Compound; Symmetry; Case; Functional; Remark; Result; expt.
ordered SrMo0.5W0.5O4; I-4; -; PET-MAD-S 1.6 (machine-learned potential); -; C44 33.07 GPa; -
TiCe; R-3m; -; TPSS; -; average volume per atom 21.4 Å³ per atom; -
ordered NbAs0.5P0.5; Imm2; -1.5% uniaxial strain along [010]; GGA-PBEsol; -; "maximum first-shell Nb–neighbour separation r_max 2.597 Å; mean lateral strain ε_lat 0.567 %"; -
SbAlNP; P3m1; on the lattice of GaAlNP; GGA-PBEsol; without LO-TO splitting; highest-frequency Γ mode without LO–TO splitting 703 cm^-1; -
CsYHf2O6; P4/mmm; -; GGA-PBE; -; "volumetric mass density 7.928 g/cm3; mean nearest-neighbour distance 2.215 Å; unit cell dimension a 4.135 Å; lattice parameter c 8.265 Å; average distance from the Hf site to its 6 nearest neighbors 2.084 Å"; -
MoOS; F-43m; -; GGA-PBEsol; -; maximum local spin moment 1.506 μ_B; -
ScLa3Ge3; P-6m2; -; GGA-PBE; -; average volume per atom 29.2 Å³ per atom; -
InAl5P2As4; Pmm2; -; GFN1-xTB (tight binding); -; average volume per atom 22.2 Å³ per atom; -
Nb2SrC2; P2/m; -2% biaxial strain in the (010) plane; BLYP; -; "DOS within ~0.2 eV of E_F 0.459 states/eV per atom; energy difference ΔE with respect to the unstrained lattice 12.35 meV atom⁻¹; average in-plane stress (σ_xx + σ_yy)/2 (tensile > 0) -5.562 GPa"; -
ZrSiC2; P6_3mc; -3% biaxial strain in the (10-10) plane; HSE06@PBE; doubtful: the k-points may have missed a band edge, or a crossing of bands; theoretical band-gap energy 1.66 eV; -
Fe2O3; R-3c; +3% biaxial strain in the (0001) plane; GGA-PBEsol; -; average volume per atom 8.7 Å³ per atom; unstrained Fe2O3 (C2/c): volume 10.07 Å³/atom (293 K, diffraction)
InGaAl2N4; Pm; -; BLYP; -; formation enthalpy -0.92 eV/atom; -
ordered PbS0.5Se0.5; C2/m; +3% biaxial strain in the (001) plane, other dimensions held; GGA-PBE; -; theoretical direct band gap 0.432 eV; unstrained PbS0.5Se0.5 (alloy, Fm-3m): band gap 0.33 eV (300 K)
CuAsO; Pnma; -; DFT-LDA; -; average volume per atom 14.0 Å³ per atom; -
GaIn2PAs2; Imm2; +1.5% biaxial strain in the (100) plane; GGA-PBE; -; lowest ω_opt(Γ) (< 0 if imaginary) 51.62 cm^-1; -
scacchite (MnCl2); R-3m; -; HSE03; not the ground state; theoretical band-gap energy 4.17 eV; -
PbTe; Fm-3m; -; DFT-LDA; -; harmonic mean of the directional hole effective masses 0.088 m0; hole mass 0.14 m_e (halite, density-of-states)
PbCs4Cl6; R-3c; -1.6% biaxial strain in the (11-20) plane; HSEsol; -; theoretical band-gap energy 5.14 eV; unstrained PbCs4Cl6 (R-3c): optical gap 4.32 eV (polycrystal, optical absorption)
W3MoS8; Pmm2; -1.2% biaxial strain in the (010) plane; CHGNet 0.3.0+D3(BJ) (machine-learned potential); -; average volume per atom 17.5 Å³ per atom; -
MnB2; P6/mmm; -1.6% biaxial strain in the (0001) plane; GGA-PBEsol; -; magnetic moment per atom 0.00 μB/atom; unstrained MnB2 (AlB2 type, P6/mmm): saturation moment per atom 0.0833 μB (bulk magnetic measurements)
magnetite (Fe3O4); Fd-3m; -0.8% biaxial strain in the (001) plane; GGA-PBEsol; -; average volume per atom 10.1 Å³ per atom; unstrained Fe3O4 (Fd-3m): volume 10.49 Å³/atom (diffraction)
Mn5SbCo2O12; C2/m; -; PBE+U; -; "unit cell dimension a 10.58 Å; cell length b 7.435 Å; lattice parameter c 7.486 Å; ∠(a, c) of the conventional cell 134.8 deg"; -
Nb2Pd3S8; Pbam; on the lattice of Pd3Nb2Se8; r2SCAN meta-GGA; -; "mean nearest-neighbour distance 2.372 Å; mean first-shell distance ⟨R⟩ for the S site 2.454 Å"; -
scheelite-type WSrO4; -; +3.6% uniaxial strain along [001], other dimensions held; GGA-PBEsol; without LO-TO splitting; highest-frequency Γ mode without LO–TO splitting 907 cm^-1; unstrained WSrO4 (I41/a): highest zone-centre phonon 921 cm⁻¹ (room-temperature Raman scattering)